Calculated properties

At the PBE+D3 level, orthorhombic Sb2S3 shows a unit cell dimension a of 11.161 Å, a b-axis length of 3.845 Å and a c of 10.944 Å. Experiment gives it a = 11.32, b = 3.833, c = 11.233 Å (diffraction, on the paper's own axes).
According to r²SCAN0, zincblende AlN has a maximum phonon frequency at Γ with the non-analytical term correction of 942 cm⁻¹ and a long-wavelength LO phonon frequency ω_LO of 942 cm⁻¹. As measured, AlN (F-43m) has a zone-centre LO phonon of 902 cm⁻¹ (zincblende).
According to vdW-DF-cx, Cs2MgGe3Se8 (P212121, orthorhombic) has a formation energy of -0.72 eV/atom.
According to r²SCAN0, half-Heusler HoNiSb (on the r2SCAN structure) (remark: 4f levels left out) has a theoretical smallest direct band-gap energy E_g,dir of 2.18 eV.